Computed values

| Compound | Symmetry | System | Theory | Remark | Result | measured |
|---|---|---|---|---|---|---|
| Ga₃TeSe₂ | Cm | +0.5% biaxial strain in the (001) plane | PET-OMAD-S+D3(BJ) (machine-learned potential) | - | lowest ω_opt(Γ) (< 0 if imaginary) 44.93 cm-1 | - |
| Ir₃CoNb₂ | C2/m | - | hybrid DFT (HSE06) | - | calculated E_gap 0.00 eV | - |
| LiFe2IO6 | R3 | - | DFT (PBEsol) | without LO-TO splitting | highest optical phonon frequency at Γ 604 cm-1 | - |
| monoclinic BaCO₃ | - | - | DFT (PBEsol) | - | mean atomic volume 15.3 Å^3/atom | BaCO3 (Pnma): volume 15.23 Å³/atom (298 K, diffraction) |
| Ag₄TiMg₃ | P4/mmm | - | DFT (r2SCAN) | - | mean atomic volume 17.8 Å^3/atom | - |
| GaInZrY | P4mm | - | DFT (r2SCAN) | - | enthalpy of formation -0.53 eV/atom | - |
| Cu₂Ti₃AgPt₄ | Pmmm | - | optB88-vdW | doubtful: it includes the strain energy of another functional's geometry | enthalpy of formation -0.56 eV/atom | - |
| Al₂STe₂ | I4₁md | - | MS-PBEl | - | calculated smallest valence-to-conduction band gap at the same k-point 2.129 eV | - |
| W₃Hf₂CN₄ | P3m1 | - | hybrid DFT (HSE06) | doubtful: it includes the strain energy of another functional's geometry | enthalpy of formation -0.67 eV/atom | - |
| AuAsS | Cm | - | DFT-LDA | doubtful: it relaxed to a cell whose proportions differ from the given one's by over 8% | mean atomic volume 18.8 Å^3/atom | - |
| InNa₃P₂ | Ibam | - | DFT (r2SCAN) | without LO-TO splitting | highest optical phonon frequency at Γ 294 cm-1 | - |
| W2IrRh | Cmmm | - | HSE12s | - | mean density of states in a window of roughly ±0.2 eV centred on EF 0.339 states/eV per atom; mean magnitude of the group velocity on the Fermi surface 9.007 10⁵ m/s | - |